{"compound": "Al₃Au₂Hf₃Ir", "space_group": "P6̄2m", "method": "r2SCAN+SOC", "remark": "doubtful: it includes the strain energy of another functional's geometry", "formation energy from the elements [eV atom⁻¹]": -0.85}
{"compound": "RhTi₂W (1 1 0)", "space_group": "P4/mmm", "system": "slab thickness = 8.7 Å", "method": "HSE03", "WF [eV]": 4.45}
{"compound": "BeZnGe2As4", "space_group": "I-4", "system": "(100) surface, 13.8 Å film", "method": "HISS", "calculated energy band gap [eV]": 1.58}
{"compound": "AgAl₂Ti (1 1 0)", "space_group": "P4mm", "system": "slab thickness = 4.2 Å", "method": "r2SCAN meta-GGA", "WF [eV]": 4.12}
{"compound": "Ba3V2O8", "space_group": "R-3m", "method": "DD-RSH-CAM+SOC", "calculated maximum gap around the Fermi energy [eV]": 7.389, "calculated ε(lowest unoccupied) − ε(highest occupied) [eV]": 7.389, "observed": "band gap 3.57 eV (powder, UV-vis diffuse reflectance)"}
{"compound": "Pb₆S₆SeSn₄Te₃", "space_group": "Cm", "method": "r2SCAN meta-GGA", "remark": "doubtful: it includes the strain energy of another functional's geometry", "formation energy from the elements [eV atom⁻¹]": -0.49}
{"compound": "Rh₇Sn", "space_group": "Fm3̄m", "system": "Si incorporated on the Sn sublattice, 1/4 substitution", "method": "r2SCAN meta-GGA", "energy of substitution [eV]": -0.70}
{"compound": "Ag₂Al₃Ca₂", "space_group": "C2/m", "system": "Cd incorporated on the Ag sublattice, 1/12 substitution", "method": "vdW-DF-cx", "electronic density of states near the Fermi level (within about 0.4 eV) [states/eV per atom]": 0.484}
{"compound": "Al₂CoCu₂", "space_group": "I4/mmm", "method": "GGA-PBEsol", "unit-cell parameter a [angstrom]": 2.700, "lattice parameter c [angstrom]": 17.55, "density ρ [g/cm^3]": 6.231, "average nearest-neighbour interatomic distance [angstrom]": 2.516, "mean bond length at the Cu site for 12-fold coordination [angstrom]": 2.582}
{"compound": "AgCdGaTe3", "space_group": "Cm", "system": "(010) surface, 4.4 Å film", "method": "HSE06 hybrid DFT", "VBM depth below vacuum [eV]": 5.67}
{"compound": "beta-CsBiS2", "space_group": "P21/c", "system": "neutral Cs vacancy, 32-atom cell", "method": "r2SCAN+D4", "net spin magnetisation per cell [Bohr magnetons]": 1, "maximum site-projected spin moment [Bohr magnetons]": 0.150}
{"compound": "CsH₂KPd", "space_group": "I4mm", "system": "neutral K on the Cs site, 25-site supercell, all Δμ = 0 relative to the elemental phases", "method": "MS-PBEl", "E_form [eV]": -0.05}
{"compound": "CdGe₂O₆Sn (0 0 1)", "space_group": "C2/c", "system": "slab thickness = 7.9 Å", "method": "DFT-LDA", "E_vac − E_CBM [eV]": 4.14}
{"compound": "Ge₂Si (101̄0)", "space_group": "P3̄m1", "system": "hydrogen-terminated film, 10.3 Å thick", "method": "r2SCAN meta-GGA", "VBM depth below vacuum [eV]": 4.73}
{"compound": "Cu₂Hf₃Zn₃", "space_group": "P6̄2m", "system": "neutral Xe interstitial, 24 atoms per supercell", "method": "r2SCAN meta-GGA", "electronic density of states near the Fermi level (within about 0.4 eV) [states/eV per atom]": 0.547}
{"compound": "MoTa₃W₂ (1 0 0)", "space_group": "P2/m", "system": "slab thickness = 8.4 Å", "method": "r2SCAN meta-GGA", "WF [eV]": 3.87}
{"compound": "NpAsSe", "space_group": "P4/nmm", "system": "neutral As vacancy, 24-atom cell", "method": "r2SCAN meta-GGA", "remark": "doubtful", "net spin magnetisation per cell [Bohr magnetons]": 30.08}
{"compound": "CuK₂P", "space_group": "Cmcm", "system": "neutral Cu vacancy, 32 atoms per supercell", "method": "GGA-PBEsol", "remark": "doubtful", "net spin magnetisation per cell [Bohr magnetons]": 0.086, "maximum site-projected spin moment [Bohr magnetons]": 0.013}
{"compound": "16H polytype of cadmium iodide", "space_group": "P6₃mc", "system": "nanosheet, 3L", "method": "r2SCAN+rVV10", "E_vac − E_CBM [eV]": 3.86}
{"compound": "AuCl₄K₅ (0 1 0)", "space_group": "C2/m", "system": "slab thickness = 8.9 Å", "method": "HSE06 hybrid DFT", "E_vac − E_CBM [eV]": 1.29}
{"compound": "AuCa₃Ge₂In₃", "space_group": "P6̄2m", "method": "HSE06 hybrid DFT", "calculated energy band gap [eV]": 0.00}
{"compound": "δ′-strontium metasilicate", "system": "Se incorporated on the O sublattice (site 3 of 6), 1/24 substitution", "method": "HSE06 hybrid DFT", "calculated maximum gap around the Fermi energy [eV]": 5.393, "calculated ε(lowest unoccupied) − ε(highest occupied) [eV]": 5.393}
{"compound": "Al₇Ti", "space_group": "P2/m", "system": "neutral Al on the Ti site, titanium-rich, 32 atoms/cell", "method": "r2SCAN meta-GGA", "E_form [eV]": 0.97}
{"compound": "AlIn₂O₆Sc", "space_group": "R3", "system": "neutral Al on the In site (site 2 of 2), 40 atoms per supercell", "method": "HSEsol", "calculated maximum gap around the Fermi energy [eV]": 4.367, "calculated ε(lowest unoccupied) − ε(highest occupied) [eV]": 4.367}